Crystal, Space group, System, Method, Remark, Computed bandgap energy [eV], observed
N, "Immm, no. 71", at 3 gigapascals, LDA, -, 5.68, "N2 (Pa-3): optical gap 8.5 eV (film, 6 K, VUV absorption)"
TiPd2Co, P4/mmm, on the lattice of HfPd2Co, SCAN+rVV10, doubtful, 0.00, -
M-carbon (C), -, -, GW (G0W0@PBEsol), -, 4.84, "C (diamond, Fd-3m): band gap 5.5 eV (300 K)"
β-As2Te3, R-3m, +1.5% biaxial strain in the (0001) plane, HSE12, -, 0.41, "unstrained As2Te3 (amorphous): optical gap 0.83 eV (300 K, liquid quenched)"
HfPtSnTe₆, "P3m1, no. 156", at 4.5 gigapascals, HSEsol, -, 0.00, -
Na₂O, "P6₃mc, no. 186", -, PBEsol, -, 1.59, -
B₆Mn₂Sc, "Immm, no. 71", AFM stacking of FM (110) layers, PBEsol, -, 0.00, -
LaNa₃S₃, "R-3, no. 148", -, r2SCANh, -, 4.25, -
CrSCl, Pmmn, -, HSE06, doubtful, 1.69, -
RuSc₆Se₂, "P-62m, no. 189", at 12 gigapascals, r2SCAN, -, 0.00, -
AgAlO₅Sc₂, "P3m1, no. 156", -, rev-vdW-DF2, -, 0.34, -
LaSi₂, "I4₁/amd, no. 141", fixed YSi₂ cell, r2SCAN-L, -, 0.00, "unstrained LaSi2 (tetragonal, I41/amd): band gap 0 eV (a metal, no gap)"
SeTe₅Zn₆, "I222, no. 23", -, HSE06, -, 1.30, -
Ni₃PdPt, "Imm2, no. 44", -, r2SCAN, -, 0.00, -
SSe₃W₂, "Pmm2, no. 25", -, HSE06, -, 1.32, -
TiSnTaS6, P3m1, -, HSE06+D3(BJ), -, 0.00, -
F₆In₂MoNa, "P4/mmm, no. 123", "P4/mmm ordering, 33% unlike pairs", HSE06, -, 2.67, -
Ge₄Se₅Sn, "C2/m, no. 12", uniaxially strained by -0.5% along [100], SCAN, -, 0.00, -
Pb₆SSe₆Sn₂Te, "Imm2, no. 44", -, r2SCAN0, -, 0.99, -
CrLi₂O₄Sr, "I-42m, no. 121", -, LC-ωPBE, -, 9.44, -
Ga₂O₃, "C2/m, no. 12", -, r2SCAN, -, 1.78, "Ga2O3 (β, C2/m): band gap 4.8 eV (298 K)"
La2RhGa4Ge2, I4/mmm, -, HSE06, -, 0.00, -
S₂Se₂VW, "P-3m1, no. 164", -, HSE06+D3(BJ), -, 0.00, -
Co2IrNi3Ga2, P-4m2, -, PBEsol+DMFT, -, 0.00, -